Task: estimate the r2SCAN+U result for cubic calcium gallate (Fd-3m).
Answer: modulus of elasticity in shear 41.8 GPa and tensile modulus 116 GPa

Q: What does r2SCAN+D3 give for rhombohedral La2SbI2 (R-3m)?
A: The total magnetic moment per atom is 0.00 μ_B/atom.

Task: estimate the r²SCAN result for K2RuBr6 (I4/mmm).
Answer: volume 31.0 Å3/atom

Task: estimate the HSE result for rhombohedral Mn3Ca2Sb2O12 (R3).
Answer: HSE06 band gap 3.07 eV

Q: What does r2SCAN+rVV10 give for monoclinic Au5Cs3Te4 (C2/m)?
A: The volume is 38.6 Å3/atom.

Task: estimate the GGA-PBE result for orthorhombic WTa2B5 (Amm2).
Answer: theoretical band gap E_g 0.00 eV

Task: estimate the r²SCAN result for hexagonal NiLi5N2 (P6/mmm).
Answer: formation energy -0.41 eV per atom

Q: What does r²SCAN give for tetragonal Mn3CdS4 (I-42m)?
A: The mass density is 3.77 g/cm^3, the formation energy with respect to competing phases is 10 meV per atom and the atomization energy per atom is 3.85 eV per atom.

Task: estimate the r2SCAN+U result for monoclinic CrFe2LiO4 (C2).
Answer: formation energy -1.88 eV per atom

Task: estimate the r²SCAN result for monoclinic ThRaBr6 (C2/c).
Answer: mass density 4.86 g/cm^3, formation energy with respect to competing phases 24 meV per atom and atomization energy per atom 4.08 eV per atom

Task: estimate the GGA-PBE result for orthorhombic Ni2V3MgB4 (Pmmm).
Answer: volume 10.1 Å3/atom

Q: What does r²SCAN give for rhombohedral potassium hexafluoroiodate (R-3)?
A: The total magnetic moment per atom is 0.00 μ_B/atom.

Q: What does HSE give for LiVO3 (C2/m)?
A: The theoretical direct band gap is 4.63 eV.
Measurements on LiVO3 (C2/c) find a band gap of 3.1 eV (powder, 295 K, diffuse reflectance).

Q: What does r2SCAN+D4 give for triclinic As4S5I2 (P1)?
A: The mass density is 3.45 g/cm^3 and the formation energy with respect to competing phases is 133 meV per atom.

Q: What does GGA-PBE give for cubic SnRh3B (Pm-3m)?
A: The mass density is 10.24 g/cm^3, the formation energy with respect to competing phases is 7 meV per atom, the atomization energy per atom is 5.70 eV per atom and the electronic density of states at the Fermi level N(E_F) is 0.32 per eV per atom.

Task: estimate the r2SCAN+rVV10 result for trigonal MnCuSeI (P3m1).
Answer: Debye average elastic wave velocity (v_m) 1.53 km s⁻¹, longitudinal sound velocity along the fastest direction 3.40 km s⁻¹, minimum acoustic velocity v_min over all propagation directions 1.04 km s⁻¹, acoustic impedance Z (polycrystal) 14.6 MRayl and minimum lattice thermal conductivity at room temperature (Cahill model) 0.35 W/(m·K)